r2SCAN meta-GGA predicts that Hf2B (space group P-6m2, No. 187) has a formation energy of -0.53 eV per atom.
r²SCAN0 gives KPO3 (space group Pbcm) (no spin) a calculated minimum direct energy gap of 8.67 eV and a mass per unit volume of 2.85 g/cm^3. Measurements on KPO3 (phase not stated) find a density of 2.393 g/cm³.
PET-MAD, harmonic, on a structure that the potential relaxed and DFT didn't predicts that Bi2PtO6 (space group P312) has a lowest zone-center optical phonon frequency (MLIP, imaginary shown as negative) of 65 cm^-1, a highest Γ-point phonon frequency without LO-TO splitting (machine-learning potential) of 612 cm^-1, a phonon ω_min over cell-doubling q (ML potential, < 0 if imaginary) of 33 cm^-1, a largest imaginary phonon frequency from a machine-learning potential (given as negative, 0 if none) of 0 cm^-1, a highest phonon frequency from a machine-learned interatomic potential of 631 cm^-1 and a MLIP-predicted mean phonon wavenumber of 323 cm^-1.
r2SCAN meta-GGA predicts that InGe (space group P-1, No. 2) has a mass per unit volume of 6.14 g/cm^3, an energy of cohesion of 3.12 eV per atom and an electronic density of states at the Fermi level N(E_F) of 0.24 per eV per atom.
r²SCAN+U predicts that the CaMn(PO4)2 (11-1) surface (space group C2/m, No. 12) has a surface energy of 0.97 J/m².
r²SCAN+U gives Ti2GeO3 (space group Imm2, No. 44) a volume per atom of 13.0 Å^3/atom.
r2SCAN meta-GGA predicts that YSc4N5 (space group P-1, No. 2) has a mass per unit volume of 4.67 g/cm^3, a ΔE vs. competing phases of 45 meV atom⁻¹ and an energy of cohesion of 6.51 eV per atom.
r²SCAN+rVV10 gives carbon dioxide (CO2) (space group P42/mnm, No. 136) a mass per unit volume of 1.81 g/cm^3, a ΔE vs. competing phases of 9 meV atom⁻¹ and an energy of cohesion of 5.84 eV per atom. In the lab, CO2 (cubic, Pa-3) shows a density of 1.56 g/cm³ (194 K).
r2SCAN meta-GGA predicts that SrRu2S5 (space group P21, No. 4) has a volume per atom of 19.4 Å^3/atom.
r2SCAN meta-GGA predicts that the (011) surface of Li2Ca2NdYF12 (space group Pc) has a surface energy of 0.74 J/m².
r²SCAN+rVV10 predicts that C4N5S3 (space group P-1, No. 2) has a formation energy of 0.34 eV per atom.
r²SCAN+rVV10 gives CuCoIn2Se5 (space group P1, No. 1) (remark: the magnetic order is undecided) a largest site-resolved magnetic moment of 2.01 Bohr magnetons, a magnetisation μ_0M of 0.02 T, a magnitude of the spin polarisation P at the Fermi energy of 12 % and a FM stabilisation energy against the most favourable competing order of -3 meV per magnetic atom.
r2SCAN meta-GGA gives TiGe3 (space group P-1, No. 2) a total magnetic moment per atom of 0.00 μB per atom.
r2SCAN meta-GGA predicts that LiInTh2N4 (space group Cmmm, No. 65) has a formation energy of -1.07 eV per atom.
r²SCAN+rVV10 gives the LiYZn2S4 (01-14) surface (space group P-3m1, No. 164) a surface energy of 0.62 J/m².
r2SCAN meta-GGA predicts that ZnFe2GeN4 (space group I-4) has a largest site-resolved magnetic moment of 3.39 Bohr magnetons, a magnetisation μ_0M of 0.00 T and a FM stabilisation energy against the most favourable competing order of -522 meV per magnetic atom.
r²SCAN+rVV10 gives Hg2OS (space group P2) a mass per unit volume of 8.68 g/cm^3, a ΔE vs. competing phases of 59 meV atom⁻¹ and an energy of cohesion of 2.36 eV per atom.
r2SCAN meta-GGA gives pyrite-type platinum pernitride a bulk modulus K of 321 GPa. As measured, it has a bulk modulus of 372 GPa (X-ray equation of state).
r²SCAN+rVV10 gives NiGa2Sb3 (space group P21/m, No. 11) a mass per unit volume of 6.82 g/cm^3, a ΔE vs. competing phases of 73 meV atom⁻¹, an energy of cohesion of 3.39 eV per atom and an electronic density of states at the Fermi level N(E_F) of 0.23 per eV per atom.
r2SCAN meta-GGA predicts that TiGe5 (space group P21/m, No. 11) has a total magnetic moment per atom of 0.00 μB per atom.
r²SCAN+rVV10 predicts that Ag2Pb2O3 (space group I4/mmm, No. 139) has a volume per atom of 19.3 Å^3/atom.
r2SCAN meta-GGA gives BaMg2In2N4 (space group P3m1, No. 156) a volume per atom of 15.5 Å^3/atom.
r²SCAN+rVV10 gives wurtzite gallium arsenide a total magnetic moment per atom of 0.00 μB per atom.
r2SCAN meta-GGA predicts that the TaNb3Mn8Sn4 (210) surface (space group Pm-3m, No. 221) has a surface energy of 1.54 J/m².